First-principles data

- monoclinic Ca2HfTiP4 (P2/m, No. 10): r²SCAN unscreened Drude plasma energy 2.20 eV, smallest eigenvalue of the unscreened plasma frequency tensor 1.89 eV, lowest plasmon frequency 17.36 eV, αs (opaque sample) 58 %, luminous transmittance of a 10 nm thick film 46 %, width of the energy range where the principal components of Re ε differ in sign 0.00 eV
- tetragonal Y5SnTe4 (I4/m, No. 87): r2SCAN+rVV10 unscreened Drude plasma energy 4.34 eV, smallest eigenvalue of the unscreened plasma frequency tensor 4.16 eV, lowest plasmon frequency 15.65 eV, αs (opaque sample) 56 %, luminous transmittance of a 10 nm thick film 46 %, width of the energy range where the principal components of Re ε differ in sign 0.00 eV
- orthorhombic Sr2AgGeSi2 (Fmmm, No. 69): r²SCAN unscreened Drude plasma energy 1.61 eV, smallest eigenvalue of the unscreened plasma frequency tensor 1.28 eV, lowest plasmon frequency 12.59 eV, αs (opaque sample) 59 %, luminous transmittance of a 10 nm thick film 26 %, width of the energy range where the principal components of Re ε differ in sign 0.00 eV
- Sr2Rh2Ge (C2/c): r²SCAN unscreened Drude plasma energy 2.55 eV, smallest eigenvalue of the unscreened plasma frequency tensor 1.73 eV, lowest plasmon frequency 10.69 eV, αs (opaque sample) 48 %, luminous transmittance of a 10 nm thick film 29 %, width of the energy range where the principal components of Re ε differ in sign 0.00 eV
- tetragonal TiPt9Zn2 (P4/mmm, No. 123): r²SCAN unscreened Drude plasma energy 4.68 eV, smallest eigenvalue of the unscreened plasma frequency tensor 4.05 eV, αs (opaque sample) 35 %, luminous transmittance of a 10 nm thick film 10 %, width of the energy range where the principal components of Re ε differ in sign 0.00 eV, average interband dielectric loss factor ε″ over the 800–2500 nm band 38
- monoclinic LaCoAl (C2/m, No. 12): r²SCAN unscreened Drude plasma energy 2.75 eV, smallest eigenvalue of the unscreened plasma frequency tensor 2.18 eV, lowest plasmon frequency 14.25 eV, αs (opaque sample) 46 %, luminous transmittance of a 10 nm thick film 23 %, width of the energy range where the principal components of Re ε differ in sign 0.00 eV
- cubic YRhGa3 (Pm-3m, No. 221): r²SCAN unscreened Drude plasma energy 3.25 eV, lowest plasmon frequency 15.01 eV, αs (opaque sample) 45 %, luminous transmittance of a 10 nm thick film 20 %, average interband dielectric loss factor ε″ over the 800–2500 nm band 30
- Sc4Si2N (I4/mmm): r²SCAN unscreened Drude plasma energy 2.38 eV, lowest plasmon frequency 15.19 eV, αs (opaque sample) 54 %, luminous transmittance of a 10 nm thick film 30 %, width of the energy range where the principal components of Re ε differ in sign 0.00 eV, average interband dielectric loss factor ε″ over the 800–2500 nm band 18
- orthorhombic CaYAu4 (Amm2, No. 38): r²SCAN unscreened Drude plasma energy 4.50 eV, smallest eigenvalue of the unscreened plasma frequency tensor 4.03 eV, lowest plasmon frequency 10.69 eV, plasmonic figure of merit −ε′/ε″ at 633 nm 0.27, αs (opaque sample) 40 %, luminous transmittance of a 10 nm thick film 30 %
- tetragonal Ca2Pd3Ge4Si (P-4m2, No. 115): r²SCAN unscreened Drude plasma energy 4.38 eV, smallest eigenvalue of the unscreened plasma frequency tensor 3.03 eV, lowest plasmon frequency 14.46 eV, plasmonic figure of merit −ε′/ε″ at 633 nm 0.17, αs (opaque sample) 42 %, luminous transmittance of a 10 nm thick film 33 %
- Co2Pt (Immm): r²SCAN unscreened Drude plasma energy 6.61 eV, smallest eigenvalue of the unscreened plasma frequency tensor 6.20 eV, plasmonic figure of merit −ε′/ε″ at 633 nm 0.36, αs (opaque sample) 29 %, luminous transmittance of a 10 nm thick film 17 %, width of the energy range where the principal components of Re ε differ in sign 0.00 eV
- orthorhombic TaRuRhIr (Pmmm, No. 47): r²SCAN unscreened Drude plasma energy 6.09 eV, smallest eigenvalue of the unscreened plasma frequency tensor 5.56 eV, lowest plasmon frequency 13.77 eV, αs (opaque sample) 38 %, luminous transmittance of a 10 nm thick film 12 %, width of the energy range where the principal components of Re ε differ in sign 0.00 eV
- face-centered cubic cobalt: r²SCAN unscreened Drude plasma energy 7.97 eV, lowest plasmon frequency 12.11 eV, plasmonic figure of merit −ε′/ε″ at 633 nm 0.36, αs (opaque sample) 30 %, luminous transmittance of a 10 nm thick film 21 %, average interband dielectric loss factor ε″ over the 800–2500 nm band 26; vs experiment: Co (P63/mmc): plasma energy = 3.97 eV (Drude fit by eye to infrared optical constants)
- Sr8Pt2In (C2/m): r²SCAN unscreened Drude plasma energy 2.12 eV, smallest eigenvalue of the unscreened plasma frequency tensor 1.93 eV, lowest plasmon frequency 8.76 eV, plasmonic figure of merit −ε′/ε″ at 633 nm 0.59, αs (opaque sample) 44 %, luminous transmittance of a 10 nm thick film 46 %
- tetragonal CaNiGa (P4/nmm, No. 129): r²SCAN unscreened Drude plasma energy 4.31 eV, smallest eigenvalue of the unscreened plasma frequency tensor 2.89 eV, lowest plasmon frequency 12.89 eV, plasmonic figure of merit −ε′/ε″ at 633 nm 0.41, αs (opaque sample) 41 %, luminous transmittance of a 10 nm thick film 39 %
- orthorhombic NbMoB (Cmcm, No. 63): r²SCAN unscreened Drude plasma energy 4.55 eV, smallest eigenvalue of the unscreened plasma frequency tensor 4.37 eV, lowest plasmon frequency 23.08 eV, αs (opaque sample) 42 %, luminous transmittance of a 10 nm thick film 17 %, width of the energy range where the principal components of Re ε differ in sign 0.00 eV
- SrPdZnGa (R3m): r²SCAN unscreened Drude plasma energy 4.74 eV, smallest eigenvalue of the unscreened plasma frequency tensor 1.99 eV, lowest plasmon frequency 3.22 eV, width of the transparency window above the plasmon 0.00 eV, plasmonic figure of merit −ε′/ε″ at 633 nm 1.1, αs (opaque sample) 36 %
- tetragonal SrPdAgSi2 (I-4m2, No. 119): r²SCAN unscreened Drude plasma energy 5.36 eV, smallest eigenvalue of the unscreened plasma frequency tensor 4.87 eV, lowest plasmon frequency 13.80 eV, plasmonic figure of merit −ε′/ε″ at 633 nm 0.60, αs (opaque sample) 41 %, luminous transmittance of a 10 nm thick film 49 %
- hexagonal Y2Rh3Sb (P63/mmc, No. 194): r²SCAN unscreened Drude plasma energy 2.64 eV, smallest eigenvalue of the unscreened plasma frequency tensor 2.05 eV, lowest plasmon frequency 15.15 eV, αs (opaque sample) 42 %, luminous transmittance of a 10 nm thick film 18 %, width of the energy range where the principal components of Re ε differ in sign 0.00 eV
- orthorhombic Ca2AlSi (Amm2, No. 38): r²SCAN unscreened Drude plasma energy 2.58 eV, smallest eigenvalue of the unscreened plasma frequency tensor 1.42 eV, lowest plasmon frequency 12.64 eV, interband absorption onset energy 0.38 eV, αs (opaque sample) 55 %, luminous transmittance of a 10 nm thick film 33 %
- tetragonal CaLa2Sn (P4/mmm, No. 123): r²SCAN unscreened Drude plasma energy 3.53 eV, smallest eigenvalue of the unscreened plasma frequency tensor 2.73 eV, lowest plasmon frequency 11.71 eV, plasmonic figure of merit −ε′/ε″ at 633 nm 0.17, αs (opaque sample) 44 %, luminous transmittance of a 10 nm thick film 31 %
- Hf8C3N4 (C2/m): r²SCAN unscreened Drude plasma energy 3.91 eV, smallest eigenvalue of the unscreened plasma frequency tensor 3.64 eV, plasmonic figure of merit −ε′/ε″ at 633 nm 0.25, αs (opaque sample) 43 %, luminous transmittance of a 10 nm thick film 34 %, average interband dielectric loss factor ε″ over the 800–2500 nm band 35
- hexagonal Ba5Ga5Sn (P-6m2, No. 187): r²SCAN unscreened Drude plasma energy 2.44 eV, smallest eigenvalue of the unscreened plasma frequency tensor 2.17 eV, lowest plasmon frequency 9.91 eV, αs (opaque sample) 50 %, luminous transmittance of a 10 nm thick film 26 %, width of the energy range where the principal components of Re ε differ in sign 0.00 eV
- tetragonal Sr5Mg4Al (P4/mmm, No. 123): r²SCAN unscreened Drude plasma energy 4.00 eV, smallest eigenvalue of the unscreened plasma frequency tensor 3.59 eV, lowest plasmon frequency 8.65 eV, plasmonic figure of merit −ε′/ε″ at 633 nm 0.32, αs (opaque sample) 35 %, luminous transmittance of a 10 nm thick film 37 %
- orthorhombic Y4InTe3 (Cmmm, No. 65): r2SCAN+rVV10 unscreened Drude plasma energy 3.41 eV, smallest eigenvalue of the unscreened plasma frequency tensor 3.27 eV, lowest plasmon frequency 15.15 eV, αs (opaque sample) 58 %, luminous transmittance of a 10 nm thick film 46 %, width of the energy range where the principal components of Re ε differ in sign 0.00 eV
- orthorhombic Mg2Pd5Ag (Pbam, No. 55): r²SCAN unscreened Drude plasma energy 4.98 eV, smallest eigenvalue of the unscreened plasma frequency tensor 4.91 eV, plasmonic figure of merit −ε′/ε″ at 633 nm 0.24, αs (opaque sample) 36 %, luminous transmittance of a 10 nm thick film 27 %, width of the energy range where the principal components of Re ε differ in sign 0.00 eV
- trigonal La2Ni4GaAl (P-3m1, No. 164): r²SCAN unscreened Drude plasma energy 4.41 eV, smallest eigenvalue of the unscreened plasma frequency tensor 3.39 eV, lowest plasmon frequency 12.55 eV, plasmonic figure of merit −ε′/ε″ at 633 nm 0.12, αs (opaque sample) 41 %, luminous transmittance of a 10 nm thick film 29 %
- tetragonal Pd5TlSe (P4/mmm, No. 123): r²SCAN unscreened Drude plasma energy 3.42 eV, smallest eigenvalue of the unscreened plasma frequency tensor 3.33 eV, plasmonic figure of merit −ε′/ε″ at 633 nm 0.28, αs (opaque sample) 40 %, luminous transmittance of a 10 nm thick film 23 %, width of the energy range where the principal components of Re ε differ in sign 0.00 eV
- orthorhombic Sc6Ni5Zn (Cmmm, No. 65): r²SCAN unscreened Drude plasma energy 5.31 eV, smallest eigenvalue of the unscreened plasma frequency tensor 5.10 eV, lowest plasmon frequency 13.62 eV, αs (opaque sample) 41 %, luminous transmittance of a 10 nm thick film 47 %, width of the energy range where the principal components of Re ε differ in sign 0.00 eV
- monoclinic CoRh2Te6 (C2/m, No. 12): r2SCAN+rVV10 unscreened Drude plasma energy 4.49 eV, smallest eigenvalue of the unscreened plasma frequency tensor 3.53 eV, lowest plasmon frequency 19.02 eV, αs (opaque sample) 42 %, luminous transmittance of a 10 nm thick film 22 %, width of the energy range where the principal components of Re ε differ in sign 0.00 eV
- BaCaPd4In2 (P-6m2): r²SCAN unscreened Drude plasma energy 5.16 eV, smallest eigenvalue of the unscreened plasma frequency tensor 3.27 eV, lowest plasmon frequency 9.19 eV, plasmonic figure of merit −ε′/ε″ at 633 nm 0.37, αs (opaque sample) 36 %, luminous transmittance of a 10 nm thick film 44 %
- tetragonal TaNi9Ge2 (P4/mmm, No. 123): r²SCAN unscreened Drude plasma energy 2.22 eV, smallest eigenvalue of the unscreened plasma frequency tensor 1.25 eV, lowest plasmon frequency 17.73 eV, plasmonic figure of merit −ε′/ε″ at 633 nm 0.29, αs (opaque sample) 37 %, luminous transmittance of a 10 nm thick film 19 %